Computed values

TiCoCuAl [Pmm2, no. 25]
functional: GGA-PBEsol
unit-cell edge length a: 2.643 Å
length of lattice vector b: 3.848 Å
c: 5.029 Å
mass per unit volume: 6.407 g/cc
mean nearest-neighbor separation: 2.403 Å

CdZn2S2Se [C222, no. 21], (001) plane strained biaxially by +1.5%
functional: HSE
unit-cell edge length a: 3.872 Å
length of lattice vector b: 7.148 Å
c: 9.005 Å
mass per unit volume: 5.148 g/cc
mean nearest-neighbor separation: 2.449 Å
shortest Cd–neighbor distance in the first coordination shell: 2.582 Å

Si2GeSn [P3m1, no. 156]
functional: r²SCAN
unit-cell edge length a: 4.055 Å
c: 6.759 Å
mass per unit volume: 4.270 g/cc
mean nearest-neighbor separation: 2.454 Å
shortest Sn–neighbor distance in the first coordination shell: 2.560 Å
maximum first-shell Sn–neighbour separation r_max: 2.608 Å

RbNa2H3 [Immm], +1.5% uniaxial strain along [001]
functional: HSE
unit-cell edge length a: 3.872 Å
length of lattice vector b: 4.747 Å
c: 12.18 Å
mass per unit volume: 1.996 g/cc
mean nearest-neighbor separation: 2.439 Å
shortest Na–neighbor distance in the first coordination shell: 2.301 Å

Nb6Mo [C2/m, no. 12]
functional: r²SCAN
unit-cell edge length a: 10.38 Å
length of lattice vector b: 3.266 Å
c: 7.356 Å
mass per unit volume: 8.793 g/cc
mean nearest-neighbor separation: 2.794 Å
angle between the a and c axes of the conventional cell: 98.37 deg

CdIn4Sb4S [R3m, no. 160]
functional: r²SCAN
unit-cell edge length a: 4.573 Å
c: 55.32 Å
mass per unit volume: 5.423 g/cc
mean nearest-neighbor separation: 2.743 Å

Sr4Te3 [R-3m, no. 166]
functional: r²SCAN
unit-cell edge length a: 4.674 Å
c: 46.05 Å
mass per unit volume: 4.194 g/cc
mean nearest-neighbor separation: 3.333 Å
shortest Te–neighbor distance in the first coordination shell: 3.328 Å
maximum first-shell Te–neighbour separation r_max: 3.345 Å

InGa5Sb6 [R3, no. 146], (0001) plane strained biaxially by -2%
functional: r²SCAN
unit-cell edge length a: 7.418 Å
c: 21.79 Å
mass per unit volume: 5.727 g/cc
mean nearest-neighbor separation: 2.633 Å
shortest In–neighbor distance in the first coordination shell: 2.769 Å
maximum first-shell In–neighbour separation r_max: 2.794 Å

SnGe3Se8 [P-4, no. 81]
functional: GGA-PBEsol
unit-cell edge length a: 5.817 Å
c: 9.855 Å
mass per unit volume: 4.822 g/cc
mean nearest-neighbor separation: 2.387 Å

rock-salt SnTe [Fm-3m]
functional: GGA-PBEsol
unit-cell edge length a: 6.290 Å
mass per unit volume: 6.573 g/cc
mean nearest-neighbor separation: 3.145 Å
shortest interatomic distance involving Sn: 3.145 Å
expt.: a = 6.285 Å (NaCl type (B1)), density 6.445 g/cm³ (cubic, 298 K)

orthorhombic InVO4, (100) plane strained biaxially by +0.75%
functional: r²SCAN
unit-cell edge length a: 5.716 Å
length of lattice vector b: 8.587 Å
c: 6.694 Å
mass per unit volume: 4.644 g/cc
mean nearest-neighbor separation: 1.777 Å
shortest O–neighbor distance in the first coordination shell: 1.659 Å
expt.: InVO4 (Cmcm): a = 5.733, b = 8.501, c = 6.559 Å (powder XRD, on the paper's own axes); unstrained InVO4 (phase not stated): density 4.61 g/cm³ (crystalline phase)

CuAlBr4 [I-4, no. 82]
functional: r²SCAN
unit-cell edge length a: 5.799 Å
c: 10.56 Å
mass per unit volume: 3.834 g/cc
mean nearest-neighbor separation: 2.344 Å
average distance from Cu to its 4 nearest neighbors: 2.454 Å

GeAs2Te4 [R-3m], +2.4% biaxial strain in the (0001) plane
functional: r2SCAN+rVV10
unit-cell edge length a: 4.184 Å
c: 39.14 Å
mass per unit volume: 6.154 g/cc
mean nearest-neighbor separation: 2.902 Å
shortest As–neighbor distance in the first coordination shell: 2.857 Å
maximum first-shell As–neighbour separation r_max: 3.024 Å
expt.: unstrained GeAs2Te4 (trigonal, R-3m): a = 4.083, c = 40.38 Å, density 6.26 g/cm³ (X-ray density)

La2PtAg3 [Pmm2]
functional: r²SCAN
unit-cell edge length a: 3.739 Å
length of lattice vector b: 4.790 Å
c: 8.122 Å
mass per unit volume: 9.092 g/cc
mean nearest-neighbor separation: 2.857 Å
average distance from Ag to its 3 nearest neighbors: 2.729 Å

Rh2Ni3 [Immm, no. 71]
functional: r²SCAN
unit-cell edge length a: 2.607 Å
length of lattice vector b: 3.604 Å
c: 12.87 Å
mass per unit volume: 10.49 g/cc
mean nearest-neighbor separation: 2.537 Å
shortest Ni–neighbor distance in the first coordination shell: 2.526 Å

KMgCuSe2 [P2/c, no. 13], under 4 GPa pressure
functional: r²SCAN
unit-cell edge length a: 7.467 Å
length of lattice vector b: 5.561 Å
c: 6.016 Å
mass per unit volume: 4.139 g/cc
mean nearest-neighbor separation: 2.510 Å
shortest Mg–neighbor distance in the first coordination shell: 2.557 Å